{"compound": "RhPt", "space_group": "P4/nmm", "method": "r²SCAN", "crystallographic density D_x [g cm⁻³]": 16.99, "average nearest-neighbour interatomic distance [Å]": 2.688, "a [Å]": 2.733, "c-axis lattice parameter [Å]": 7.799, "⟨d_NN⟩ (Rh site, 12-fold coordination) [Å]": 2.710}
{"compound": "Be2Hg5Te7", "space_group": "R3m", "method": "r²SCAN", "crystallographic density D_x [g cm⁻³]": 7.144, "average nearest-neighbour interatomic distance [Å]": 2.681, "a [Å]": 4.458, "c-axis lattice parameter [Å]": 77.56, "⟨d_NN⟩ (Be site, 4-fold coordination) [Å]": 2.605}
{"compound": "BeCd3Se2Te2", "space_group": "Pmm2", "method": "r²SCAN", "crystallographic density D_x [g cm⁻³]": 5.508, "average nearest-neighbour interatomic distance [Å]": 2.605, "a [Å]": 4.261, "unit-cell parameter b [Å]": 4.303, "c-axis lattice parameter [Å]": 12.49, "⟨d_NN⟩ (Cd site, 4-fold coordination) [Å]": 2.726}
{"compound": "Hf3W2", "space_group": "R-3m", "method": "r²SCAN", "crystallographic density D_x [g cm⁻³]": 15.50, "average nearest-neighbour interatomic distance [Å]": 2.754, "a [Å]": 4.767, "c-axis lattice parameter [Å]": 14.75, "⟨d_NN⟩ (Hf site, 14-fold coordination) [Å]": 3.128}
{"compound": "Tl3In2Cl2Br3", "space_group": "Cm", "method": "r²SCAN", "crystallographic density D_x [g cm⁻³]": 5.432, "average nearest-neighbour interatomic distance [Å]": 3.235, "a [Å]": 15.40, "unit-cell parameter b [Å]": 4.649, "c-axis lattice parameter [Å]": 11.30, "lattice angle β of the conventional cell [degrees]": 119.4}
{"compound": "In4AlAs4Sb", "space_group": "R3m", "method": "r²SCAN", "crystallographic density D_x [g cm⁻³]": 5.270, "average nearest-neighbour interatomic distance [Å]": 2.610, "a [Å]": 4.320, "c-axis lattice parameter [Å]": 53.08, "⟨d_NN⟩ (As site, 4-fold coordination) [Å]": 2.622}
{"compound": "MgZn4S5", "space_group": "R3m", "method": "r²SCAN", "crystallographic density D_x [g cm⁻³]": 3.675, "average nearest-neighbour interatomic distance [Å]": 2.341, "a [Å]": 3.845, "c-axis lattice parameter [Å]": 47.22, "⟨d_NN⟩ (Zn site, 4-fold coordination) [Å]": 2.344}
{"compound": "lanthanum sulfide", "space_group": "C2/m", "method": "r²SCAN", "crystallographic density D_x [g cm⁻³]": 3.926, "average nearest-neighbour interatomic distance [Å]": 2.860, "a [Å]": 7.381, "unit-cell parameter b [Å]": 12.73, "c-axis lattice parameter [Å]": 7.147, "lattice angle β of the conventional cell [degrees]": 109.5, "observed": "La2S3 (phase not stated): density 4.92 g/cm³ (293 K)"}
{"compound": "C15b MgSnCu4", "method": "r²SCAN", "crystallographic density D_x [g cm⁻³]": 7.726, "average nearest-neighbour interatomic distance [Å]": 2.607, "a [Å]": 6.990, "⟨d_NN⟩ (Sn site, 16-fold coordination) [Å]": 2.931, "observed": "a = 7.042 Å"}
{"compound": "Cs4AuCl3", "space_group": "Pm-3m", "method": "HSE06", "crystallographic density D_x [g cm⁻³]": 3.823, "average nearest-neighbour interatomic distance [Å]": 3.566, "a [Å]": 7.131, "Cs–neighbour distance averaged over the 6 closest atoms [Å]": 3.566}
{"compound": "Sr3SSe2", "space_group": "Immm", "method": "r²SCAN", "crystallographic density D_x [g cm⁻³]": 4.201, "average nearest-neighbour interatomic distance [Å]": 3.077, "a [Å]": 4.382, "unit-cell parameter b [Å]": 6.208, "c-axis lattice parameter [Å]": 13.16, "⟨d_NN⟩ (Sr site, 6-fold coordination) [Å]": 3.102}
{"compound": "Mo4Si2CN", "space_group": "P-3m1", "method": "PBEsol", "crystallographic density D_x [g cm⁻³]": 7.782, "average nearest-neighbour interatomic distance [Å]": 2.236, "a [Å]": 3.029, "c-axis lattice parameter [Å]": 12.52, "⟨d_NN⟩ (Mo site, 3-fold coordination) [Å]": 2.113}
{"compound": "NiAs-type RhBi", "method": "r²SCAN", "crystallographic density D_x [g cm⁻³]": 12.32, "average nearest-neighbour interatomic distance [Å]": 2.777, "a [Å]": 4.131, "c-axis lattice parameter [Å]": 5.688, "⟨d_NN⟩ (Bi site, 6-fold coordination) [Å]": 2.777, "observed": "density 12.65 g/cm³ (pycnometric), a = 4.08, c = 5.66 Å (B8)"}
{"compound": "Ta2WAl", "space_group": "Fm-3m", "method": "r²SCAN", "crystallographic density D_x [g cm⁻³]": 14.18, "average nearest-neighbour interatomic distance [Å]": 2.793, "a [Å]": 6.450, "⟨d_NN⟩ (Ta site, 8-fold coordination) [Å]": 2.793}
{"compound": "SrCaTi2O6", "space_group": "Imm2", "method": "r²SCAN", "crystallographic density D_x [g cm⁻³]": 4.579, "average nearest-neighbour interatomic distance [Å]": 2.024, "a [Å]": 5.473, "unit-cell parameter b [Å]": 7.696, "c-axis lattice parameter [Å]": 5.500, "Ca–neighbour distance averaged over the 5 closest atoms [Å]": 2.457}
{"compound": "LaYIn2Sc4Te4", "space_group": "I4mm", "method": "r²SCAN", "crystallographic density D_x [g cm⁻³]": 5.828, "average nearest-neighbour interatomic distance [Å]": 3.035, "a [Å]": 6.280, "c-axis lattice parameter [Å]": 16.58, "Y–neighbour distance averaged over the 5 closest atoms [Å]": 3.317, "La–neighbour distance averaged over the 5 closest atoms [Å]": 3.342}
{"compound": "CaZn", "space_group": "Pm-3m", "method": "PBEsol", "crystallographic density D_x [g cm⁻³]": 3.717, "average nearest-neighbour interatomic distance [Å]": 3.128, "a [Å]": 3.612, "⟨d_NN⟩ (Ca site, 8-fold coordination) [Å]": 3.128, "observed": "CaZn (CrB type, Cmcm): density 3.23 g/cm³ (X-ray density, X-ray diffraction)"}
{"compound": "YPdZn2Al", "space_group": "Imm2", "method": "PBEsol", "crystallographic density D_x [g cm⁻³]": 6.590, "average nearest-neighbour interatomic distance [Å]": 2.613, "a [Å]": 3.920, "unit-cell parameter b [Å]": 3.962, "c-axis lattice parameter [Å]": 11.46, "⟨d_NN⟩ (Y site, 16-fold coordination) [Å]": 3.264}
{"compound": "MgLi2SnSe3Te", "space_group": "Cm", "method": "r²SCAN", "crystallographic density D_x [g cm⁻³]": 3.978, "average nearest-neighbour interatomic distance [Å]": 2.570, "a [Å]": 8.520, "unit-cell parameter b [Å]": 8.377, "c-axis lattice parameter [Å]": 7.407, "lattice angle β of the conventional cell [degrees]": 124.6}
{"compound": "aluminum", "space_group": "Im-3m", "method": "r²SCAN", "crystallographic density D_x [g cm⁻³]": 2.769, "average nearest-neighbour interatomic distance [Å]": 2.760, "a [Å]": 3.187, "closest interatomic contact involving aluminum [Å]": 2.760, "observed": "Al (Fm-3m): density 2.7 g/cm³ (cast)"}
{"compound": "Cd2Si2As3N", "space_group": "C2", "method": "PBEsol", "crystallographic density D_x [g cm⁻³]": 5.391, "average nearest-neighbour interatomic distance [Å]": 2.129, "a [Å]": 11.23, "unit-cell parameter b [Å]": 5.737, "c-axis lattice parameter [Å]": 5.556, "lattice angle β of the conventional cell [degrees]": 116.6}
{"compound": "Cs2KLa3Te5Se", "space_group": "P1", "method": "r²SCAN", "crystallographic density D_x [g cm⁻³]": 4.797, "average nearest-neighbour interatomic distance [Å]": 3.286, "a [Å]": 8.159, "unit-cell parameter b [Å]": 8.159, "c-axis lattice parameter [Å]": 9.036, "Te–neighbour distance averaged over the 3 closest atoms [Å]": 3.264}
{"compound": "Ca2CdBi2", "space_group": "Cmc21", "method": "PBEsol", "crystallographic density D_x [g cm⁻³]": 6.755, "average nearest-neighbour interatomic distance [Å]": 3.034, "a [Å]": 4.734, "unit-cell parameter b [Å]": 17.53, "c-axis lattice parameter [Å]": 7.233, "mean first-shell distance ⟨R⟩ for the Ca site [Å]": 3.468}
{"compound": "Rh2AuZn3", "space_group": "Cmmm", "method": "r²SCAN", "crystallographic density D_x [g cm⁻³]": 11.89, "average nearest-neighbour interatomic distance [Å]": 2.589, "a [Å]": 4.201, "unit-cell parameter b [Å]": 12.63, "c-axis lattice parameter [Å]": 3.154, "⟨d_NN⟩ (Au site, 14-fold coordination) [Å]": 2.816}